compound	space group	system	theory	bulk modulus [GPa]	experiment
orthorhombic Ba<sub>2</sub>FeN<sub>3</sub>	No. 64	-	r2SCAN	81	-
cubic Laves phase Al<sub>2</sub>Lu	-	-	r2SCAN	91	-
NiCoF6	R-3	-	r2SCAN	53	-
YSbTe	P4/nmm	-	r2SCAN	64	-
monoclinic AsFeSe	No. 14	-	r2SCAN	136	-
cubic F<sub>6</sub>NaTa	No. 225	-	r2SCAN	26	bulk modulus = 14.47 GPa (high-pressure powder diffraction)
trigonal Cu<sub>4</sub>Sn<sub>3</sub>Ti<sub>2</sub>	No. 156	-	r2SCAN	108	-
tetragonal Hf<sub>3</sub>Mn<sub>2</sub>	No. 139	-	r2SCAN	84	-
rock-salt GeTh	-	-	r2SCAN	91	-
tetragonal Au<sub>7</sub>Li<sub>3</sub>Pt<sub>2</sub>	No. 123	-	r2SCAN	133	-
Rb2WSe4	Pnma	-	r²SCAN+rVV10	17	-
RbPaS3	Pm-3m	-	r²SCAN+rVV10	69	-
hexagonal GdIrSn	No. 189	-	r²SCAN+rVV10	131	-
monoclinic As<sub>3</sub>Mo<sub>3</sub>Na<sub>2</sub>Rb	No. 11	without spin polarization	r2SCAN	37	-
orthorhombic GaO<sub>8</sub>Sb<sub>2</sub>Tl	No. 44	-	r²SCAN+rVV10	193	-
hexagonal BIr<sub>2</sub>Li	No. 194	-	r2SCAN	172	-
tetragonal C<sub>2</sub>CaO<sub>6</sub>Zn	No. 122	-	r2SCAN	79	-
triclinic Bi<sub>25</sub>Cl<sub>27</sub>O<sub>24</sub>	No. 1	-	r²SCAN+rVV10	33	-
NaMo2O4	Pnma	-	r²SCAN+rVV10	180	-
monoclinic B<sub>3</sub>GdW	No. 11	-	PBE	205	-
Sr2Nb5O9	P4/mmm	-	PBE	182	-
calcite-type BInO<sub>3</sub>	-	-	r²SCAN+rVV10	179	bulk modulus = 158 GPa (synchrotron powder XRD in a diamond anvil cell at room temperature)
Tb4Ni5Ga3	Pm	-	PBE	92	-
cubic InLiNi<sub>2</sub>	No. 225	-	r2SCAN	112	-